Computed values

## SnK2O2 (Immm, No. 71)
DFT (PBEsol) results
formation energy per atom: -1.14 eV per atom

## ReMoC2Se2 (P2/m, No. 10)
DFT (PBE) results
remark: doubtful: it includes the strain energy of another functional's geometry
formation energy per atom: 0.65 eV per atom

## ω-tantalum
EAM (force field) results
average volume per atom: 17.4 Å^3/atom
expt.: Ta (P-421m): volume = 18.44 Å³/atom (295 K, diffraction)

## LiGaO2 (lithium gallate) (P6_3/mmc, No. 194)
PBE+D4 results
calculated smallest valence-to-conduction band gap at the same k-point: 2.836 eV
expt.: LiGaO2 (orthorhombic, Pna21): band gap = 5.6 eV

## AlMn2Y2Sb (Amm2, No. 38)
RPBE results
net magnetic moment μ: 1.00 μ_B/atom

## NbAs (I41md)
AM05 results
Hill-averaged shear modulus GH: 95.57 GPa
VRH Young's modulus: 243.0 GPa
elastic stiffness c11: 290.5 GPa
elastic stiffness c12: 149.2 GPa
elastic stiffness c13: 122.4 GPa
elastic stiffness c33: 239.9 GPa

## Pd2Ru3Ge2Si3 (Cmmm, No. 65), P = 1.5 GPa
r2SCAN meta-GGA results
N(E) within ~0.2 eV of EF: 0.281 states/eV per atom

## SnSi5C6 (Cm), -1.2% biaxial strain in the (001) plane
DFT (PBE) results
hole effective mass (harmonic mean over directions): 0.556 m₀